Computed values

[hybrid DFT (HSE06)] Rb2AgYF6 [Fm-3m, #225]: lattice parameter along the a axis = 9.184 Å, D_calc = 4.130 g/cc, average nearest-neighbor distance = 2.402 Å
[DFT (PBEsol)] Pt2PdFe9 [P4/mmm, #123], uniaxial [001] strain of -0.5%: lattice parameter along the a axis = 3.683 Å, unit-cell edge length c = 10.97 Å, D_calc = 11.15 g/cc, average nearest-neighbor distance = 2.592 Å, distance from iron to the closest atom in its first coordination shell = 2.589 Å, longest center-to-vertex distance in the Fe coordination polyhedron = 2.605 Å
[DFT (PBEsol)] Ta2MnPd9 [P4/mmm, #123]: lattice parameter along the a axis = 3.899 Å, unit-cell edge length c = 11.69 Å, D_calc = 12.84 g/cc, average nearest-neighbor distance = 2.704 Å
[DFT (PBEsol)] Ni9InSn2 [P4/mmm]: lattice parameter along the a axis = 3.679 Å, unit-cell edge length c = 11.03 Å, D_calc = 9.793 g/cc, average nearest-neighbor distance = 2.590 Å
[DFT (r2SCAN)] TiNi2Si6 [P-3m1, #164], (0001) biaxial strain, ε = -1%: lattice parameter along the a axis = 3.658 Å, unit-cell edge length c = 10.76 Å, D_calc = 4.444 g/cc, average nearest-neighbor distance = 2.336 Å, distance from titanium to the closest atom in its first coordination shell = 2.587 Å, longest center-to-vertex distance in the Ti coordination polyhedron = 2.742 Å
[hybrid DFT (HSE06)] B8P6SbAs [Amm2, #38], uniaxial [001] strain of -3.6%: lattice parameter along the a axis = 6.609 Å, length of lattice vector b = 6.608 Å, unit-cell edge length c = 8.929 Å, D_calc = 3.994 g/cc, average nearest-neighbor distance = 1.959 Å, distance from antimony to the closest atom in its first coordination shell = 2.168 Å
[DFT (r2SCAN)] MoTiCSi [R3m, #160], at a pressure of 6 GPa: lattice parameter along the a axis = 3.036 Å, unit-cell edge length c = 19.02 Å, D_calc = 6.032 g/cc, average nearest-neighbor distance = 2.228 Å, distance from molybdenum to the closest atom in its first coordination shell = 2.108 Å, longest center-to-vertex distance in the Mo coordination polyhedron = 2.108 Å
[hybrid DFT (HSE06)] LiCd2InSe4 [I-42m], -1.5% biaxial strain in the (001) plane: lattice parameter along the a axis = 5.988 Å, unit-cell edge length c = 12.22 Å, D_calc = 5.021 g/cc, average nearest-neighbor distance = 2.578 Å, distance from lithium to the closest atom in its first coordination shell = 2.546 Å, longest center-to-vertex distance in the Li coordination polyhedron = 2.546 Å
[DFT (r2SCAN)] LaYTa2O8 [C2, #5], (001) biaxial strain, ε = +1%: lattice parameter along the a axis = 7.190 Å, length of lattice vector b = 11.33 Å, unit-cell edge length c = 5.124 Å, D_calc = 7.524 g/cc, average nearest-neighbor distance = 1.977 Å, distance from yttrium to the closest atom in its first coordination shell = 2.332 Å
[DFT (PBEsol)] CoCu3 [Cmcm, #63], parallel spin alignment: lattice parameter along the a axis = 7.212 Å, length of lattice vector b = 7.020 Å, unit-cell edge length c = 3.523 Å, D_calc = 9.294 g/cc, average nearest-neighbor distance = 2.438 Å
[hybrid DFT (HSE06)] α-CdP2: lattice parameter along the a axis = 9.941 Å, length of lattice vector b = 5.438 Å, unit-cell edge length c = 5.200 Å, D_calc = 4.120 g/cc, average nearest-neighbor distance = 2.297 Å, distance from phosphorus to the closest atom in its first coordination shell = 2.165 Å [observed: a = 9.9, b = 5.408, c = 5.171 Å (diffraction, on the paper's own axes), density 4.19 g/cm³ (α, single crystal, directly measured density)]
[HSE06+D3] HgGaBr4 [P-1, #2], (001) biaxial strain, ε = +3%: lattice parameter along the a axis = 7.062 Å, length of lattice vector b = 7.229 Å, unit-cell edge length c = 9.831 Å, D_calc = 4.619 g/cc, average nearest-neighbor distance = 2.384 Å, distance from bromine to the closest atom in its first coordination shell = 2.309 Å
[r²SCAN+D3(BJ)] C26H18Se2 [P-1, #2], at a pressure of 1 GPa: lattice parameter along the a axis = 9.706 Å, length of lattice vector b = 10.12 Å, unit-cell edge length c = 10.69 Å, D_calc = 1.822 g/cc, average nearest-neighbor distance = 1.171 Å, distance from selenium to the closest atom in its first coordination shell = 1.908 Å [observed: C26H18Se2 (P-1): a = 10.598, b = 11.575, c = 9.947 Å (single crystal, 292.2 K, single-crystal X-ray diffraction, on the paper's own axes)]
[DFT (r2SCAN)] Ni3Ag6InSb [Cm, #8], uniaxial [010] strain of +1%: lattice parameter along the a axis = 8.599 Å, length of lattice vector b = 4.102 Å, unit-cell edge length c = 10.61 Å, D_calc = 9.891 g/cc, average nearest-neighbor distance = 2.736 Å, distance from nickel to the closest atom in its first coordination shell = 2.721 Å
[HSE06+D3] CO2 [Pnma, #62], at a pressure of 1 GPa: lattice parameter along the a axis = 8.862 Å, length of lattice vector b = 5.106 Å, unit-cell edge length c = 3.664 Å, D_calc = 1.763 g/cc, average nearest-neighbor distance = 1.162 Å, distance from carbon to the closest atom in its first coordination shell = 1.162 Å [observed: CO2 (solid, Pa-3) at ambient pressure: density 1.627 g/cm³ (143 K)]
[hybrid DFT (HSE06)] Pb3O4 [Pbam, #55], uniaxial [100] strain of +1%: lattice parameter along the a axis = 7.218 Å, length of lattice vector b = 9.930 Å, unit-cell edge length c = 3.438 Å, D_calc = 9.241 g/cc, average nearest-neighbor distance = 2.203 Å, distance from oxygen to the closest atom in its first coordination shell = 2.143 Å [observed: unstrained Pb3O4 (P42/mbc): density 9.1 g/cm³ (298 K)]
[DFT (r2SCAN)] Ni4B3 [Pnma, #62], at a pressure of 3 GPa: lattice parameter along the a axis = 11.80 Å, length of lattice vector b = 2.969 Å, unit-cell edge length c = 6.492 Å, D_calc = 7.802 g/cc, average nearest-neighbor distance = 1.979 Å, distance from nickel to the closest atom in its first coordination shell = 2.001 Å [observed: Ni4B3 (Pnma): a = 11.954, b = 2.982, c = 6.568 Å (diffraction, on the paper's own axes); Ni4B3 (o-Ni4B3, orthorhombic, Pnma) at ambient pressure: density 7.55 g/cm³]
[DFT (PBEsol)] Mo2Ag3Co3 [Amm2, #38], uniaxial [010] strain of -1.5%: lattice parameter along the a axis = 4.322 Å, length of lattice vector b = 5.264 Å, unit-cell edge length c = 9.805 Å, D_calc = 10.31 g/cc, average nearest-neighbor distance = 2.459 Å, distance from molybdenum to the closest atom in its first coordination shell = 2.283 Å
[DFT (PBEsol)] LuMn2Sn2 [I4/mmm, #139] (remark: not the ground state): lattice parameter along the a axis = 4.013 Å, unit-cell edge length c = 11.99 Å, D_calc = 8.982 g/cc, average nearest-neighbor distance = 2.685 Å
[DFT (r2SCAN)] FeIr6Cu [P4/mmm, #123]: lattice parameter along the a axis = 3.811 Å, unit-cell edge length c = 7.588 Å, D_calc = 19.17 g/cc, average nearest-neighbor distance = 2.683 Å, distance from iridium to the closest atom in its first coordination shell = 2.678 Å, longest center-to-vertex distance in the Ir coordination polyhedron = 2.699 Å
[DFT (r2SCAN)] HfTi3C3Si [R3m], -0.5% uniaxial strain along [0001]: lattice parameter along the a axis = 3.144 Å, unit-cell edge length c = 34.32 Å, D_calc = 6.548 g/cc, average nearest-neighbor distance = 2.215 Å, distance from titanium to the closest atom in its first coordination shell = 2.102 Å, longest center-to-vertex distance in the Ti coordination polyhedron = 2.244 Å
[DFT (r2SCAN)] V2WMn2 [R-3m, #166]: lattice parameter along the a axis = 4.149 Å, unit-cell edge length c = 12.65 Å, D_calc = 10.45 g/cc, average nearest-neighbor distance = 2.522 Å
[r²SCAN+rVV10] C3H6MoN2O6 [P21/m, #11], at a pressure of 3 GPa: lattice parameter along the a axis = 6.991 Å, length of lattice vector b = 6.414 Å, unit-cell edge length c = 8.043 Å, D_calc = 2.595 g/cc, average nearest-neighbor distance = 1.218 Å, distance from hydrogen to the closest atom in its first coordination shell = 0.977 Å
[DFT (r2SCAN)] SrZrO3 [Cmcm, #63]: lattice parameter along the a axis = 8.184 Å, length of lattice vector b = 8.277 Å, unit-cell edge length c = 8.247 Å, D_calc = 5.395 g/cc, average nearest-neighbor distance = 2.197 Å, distance from zirconium to the closest atom in its first coordination shell = 2.095 Å [observed: SrZrO3 (Pnma): density 5.48 g/cm³]